{"formula": "Lu2I2Cl", "sg": "C2/m", "xc": "HSE06", "theoretical direct gap E_g^dir [eV]": 1.39, "theoretical SOC-corrected band gap [eV]": 0.98}
{"formula": "Ir2Sr5O9", "sg": "P321", "xc": "r²SCAN", "shear modulus [GPa]": 42, "Young's modulus E [GPa]": 111}
{"formula": "Sn3Ga5In7Zr5", "sg": "I4/m", "xc": "r²SCAN", "net magnetic moment μ [μ_B/atom]": 0.00}
{"formula": "Al12Ba7K2O24Te", "sg": "R3m", "xc": "r²SCAN", "atomic volume [Å³/atom]": 19.4}
{"formula": "B1 yttrium monosulfide", "xc": "r2SCAN+rVV10", "atomic volume [Å³/atom]": 20.9, "observed": "volume 20.65 Å³/atom (diffraction)"}
{"formula": "germanium arsenide", "sg": "C2/m", "xc": "r²SCAN", "atomic volume [Å³/atom]": 26.5}
{"formula": "K3NaCu4Se4", "sg": "P4mm", "xc": "optB86b-vdW", "ρ [g/cc]": 4.50, "decomposition energy (negative if stable) [meV per atom]": 93}
{"formula": "Ni2AgO4(11-2) surface", "sg": "P2/m", "xc": "r²SCAN", "WF [eV]": 6.15}
{"formula": "TiRu7O16", "sg": "Immm", "case": "(100) surface", "xc": "r²SCAN", "surface formation energy [J/m^2]": 1.11}
{"formula": "Ca2EuB2O6", "sg": "C2/c", "xc": "r²SCAN", "remark": "the magnetic order is undecided", "net magnetic moment μ [μ_B/atom]": 0.64}
{"formula": "Th2O2S(01-15) surface", "sg": "P-3m1", "xc": "r²SCAN", "surface formation energy [J/m^2]": 1.06}
{"formula": "Re2Si3(001) surface", "sg": "I4/mmm", "xc": "r²SCAN", "WF [eV]": 4.70}